First-principles data

[MVS] monoclinic Pb₃STeSe (space group C2/m, no. 12), (100) plane strained biaxially by -2.4%: calculated smallest valence-to-conduction band gap at the same k-point = 0.737 eV
[revM06] hexagonal SrHOF (space group P6₃mc, no. 186): calculated smallest valence-to-conduction band gap at the same k-point = 8.223 eV
[PBEsol] tetragonal Ca₂MoSeO₈ (space group I4̄, no. 82), [110]–[001] shear strain: +1.8%: calculated smallest valence-to-conduction band gap at the same k-point = 3.801 eV
[HSE06] α-MoO₃ (space group Pnma, no. 62), (010) plane strained biaxially by +1.6%: calculated smallest valence-to-conduction band gap at the same k-point = 4.395 eV [lab value: MoO3 (orthorhombic alpha-MoO3, Pnma): smallest direct gap 3.2 eV (nanostructure, diffuse reflectance spectroscopy)]
[HSE06+D3(BJ)] monoclinic C₂H₆Zn (space group P2₁/c, no. 14): calculated smallest valence-to-conduction band gap at the same k-point = 5.718 eV
[HLE16] monoclinic ordered BiSbSe₁.₅Te₁.₅ (space group P2/m, no. 10): calculated smallest valence-to-conduction band gap at the same k-point = 0.505 eV
[r2SCAN] monoclinic lanthanum molybdenum nitride (LaMoN₃) (space group P2₁/m, no. 11), (001) plane strained biaxially by +2%: calculated smallest valence-to-conduction band gap at the same k-point = 1.721 eV
[r2SCAN+rVV10] tetragonal potassium lithium chromium oxide (KLiCrO₄) (space group I4̄, no. 82): calculated smallest valence-to-conduction band gap at the same k-point = 3.403 eV
[HSE06] orthorhombic magnesium nickel oxide (Mg₂NiO₄) (space group Cmmm, no. 65), at the lattice parameters of Mg₂PdO₄: calculated smallest valence-to-conduction band gap at the same k-point = 2.833 eV, harmonic average of the effective mass of holes over crystal directions = 2.056 m_e
[HSE06] V2MoO8 (space group Cmm2), -0.75% uniaxial strain along [100]: calculated smallest valence-to-conduction band gap at the same k-point = 2.590 eV
[HSE06] trigonal ordered Mg₀.₅Zn₀.₅O (space group P3m1, no. 156), uniaxially strained by +3% along [112̄0]: calculated smallest valence-to-conduction band gap at the same k-point = 3.437 eV [lab value: Mg0.5Zn0.5O (alloy, P63mc): band gap 4.5 eV (film)]
[r2SCAN] tetragonal Ba₂Mg₂As₂O (space group I4/mmm, no. 139): calculated smallest valence-to-conduction band gap at the same k-point = 0.769 eV
[HSE06] Cd6MgZnS6Se2 (space group Fmm2), +3.6% biaxial strain in the (010) plane, other dimensions held: calculated smallest valence-to-conduction band gap at the same k-point = 1.822 eV
[HSE06+D3] C12H10Cl2HgN2O4 (space group P-1): calculated smallest valence-to-conduction band gap at the same k-point = 3.712 eV
[DSH] C6H8N2 (space group P21/c), at 1.5 GPa: calculated smallest valence-to-conduction band gap at the same k-point = 6.032 eV
[GW (G₀W₀@r2SCAN)] MgSnC2N4 (space group R-3m): calculated smallest valence-to-conduction band gap at the same k-point = 3.394 eV
[DD-r2SCANH] tetragonal ytterbium bismuth oxide (YbBiO₄) (space group I4₁/amd, no. 141), at the lattice parameters of YbVO₄ (remark: 4f levels left out): calculated smallest valence-to-conduction band gap at the same k-point = 3.099 eV
[DD-RSH-CAM] rhombohedral cesium rhodium chloride (Cs₃RhCl₆) (space group R3̄, no. 148): calculated smallest valence-to-conduction band gap at the same k-point = 6.233 eV
[GFN1-xTB (tight binding)] triclinic ordered PtSe₀.₁₂₅S₀.₈₇₅ (space group P1, no. 1): calculated smallest valence-to-conduction band gap at the same k-point = 0.433 eV
[MS2] rhombohedral Li₂SiSO₆ (space group R3, no. 146): calculated smallest valence-to-conduction band gap at the same k-point = 5.761 eV
[HSE06+D3] orthorhombic CH₄N₂Se (space group Pmc2₁, no. 26): calculated smallest valence-to-conduction band gap at the same k-point = 4.026 eV, harmonic average of the effective mass of holes over crystal directions = 1.115 m_e
[r2SCAN] 15R-ZnS, (0001) plane strained biaxially by +3%: calculated smallest valence-to-conduction band gap at the same k-point = 2.431 eV [lab value: unstrained ZnS (zinc blende, F-43m): band gap 3.68 eV (direct, bulk)]
[PBEsol0] monoclinic GaSeBr₇ (space group Pc, no. 7), uniaxially strained by +1% along [100]: calculated smallest valence-to-conduction band gap at the same k-point = 3.872 eV
[PBEsol] rhombohedral ordered AlSb₀.₅As₀.₅ (space group R3̄m, no. 166) (remark: doubtful: the gap is so narrow that the bands may be crossed or inverted): calculated smallest valence-to-conduction band gap at the same k-point = 0.506 eV